GaRu$_2$V (space group Fm$\bar{3}$m)
functional: r2SCAN+rVV10
net magnetic moment: 0.00 μB/atom

BaHf$_2$O$_6$Pb (space group R3)
functional: r²SCAN
net magnetic moment: 0.00 μB/atom

CuYb (space group Pnma)
functional: r²SCAN
net magnetic moment: 0.00 μB/atom

Mg$_2$Ni$_2$Si (space group Immm)
functional: r²SCAN
net magnetic moment: 0.00 μB/atom

GdPt (space group Pnma)
functional: r²SCAN
net magnetic moment: 3.65 μB/atom
experiment: net moment = 3.35 μB/atom (at 4.2 K, from the spontaneous magnetisation)

CuH$_2$KO$_2$ (space group P2$_1$/c)
functional: r2SCAN+rVV10
net magnetic moment: 0.00 μB/atom

ordered GaSb$_{0.5}$P$_{0.5}$ (space group I$\bar{4}$2d)
functional: r2SCAN+rVV10
net magnetic moment: 0.00 μB/atom

La2ThTe3 (space group Immm)
functional: r2SCAN+rVV10
net magnetic moment: 0.00 μB/atom